DFT results

kalsilite (KAlSiO4) (P63), -3% biaxial strain in the (11-20) plane | PET-OMAD-S (machine-learned potential) | V/N: 14 A^3/atom [experiment: unstrained KAlSiO4 (P63): volume 14.35 Å³/atom (diffraction)]
Co3Pt2Mn2 (I4/mmm) | PET-OMat-S (machine-learned potential) | C44: 142.2 GPa | Poisson's ratio (Voigt–Reuss–Hill average): 0.251 | vL (polycrystal): 5.089 km s⁻¹ | isotropic aggregate VS: 2.935 km s⁻¹ | ΘD (elastic): 421.2 K
AlAs (aluminum arsenide), -1.5% uniaxial strain along [111] | PBEsol | lattice parameter a: 5.666 angstrom | calculated density: 3.723 g/cm³ | average nearest-neighbor distance: 2.442 angstrom | minimum distance from As to its nearest neighbors: 2.442 angstrom | longest As–neighbour distance in the first coordination sphere: 2.457 angstrom | avg. transverse strain εT: 0.330 % [experiment: unstrained AlAs (sphalerite, F-43m): a = 5.662 Å (298 K); unstrained AlAs (zincblende, F-43m): density 3.76 g/cm³ (calculated from lattice parameter)]
D022 TaNi3 | PBEsol | average DOS within approximately ±0.2 eV of the Fermi level: 0.371 states/eV per atom | mean Fermi velocity ⟨vF⟩: 4.430 10⁵ m/s | free-carrier plasma energy averaged over all directions: 4.305 eV | ħω_p,ab: 4.541 eV | ωp ∥ c: 3.788 eV | ρ × λ (directional average): 13.21 10⁻¹⁶ Ω m²
CuFePt2F12 (P-1), -1.5% uniaxial strain along [100] | PBEsol | net magnetic moment μ: 0.3 Bohr magnetons per atom
Hf2ZrTiS8 (P-42m), at 7.5 GPa | LDA | effective mass of electrons: 0.16 mₑ
NiPdSi (F-43m) | PW91 | V/N: 14 A^3/atom
TaW (Cmmm) | EAM (force field) (remark: without LO-TO splitting) | highest optical phonon frequency at Γ: 199 cm-1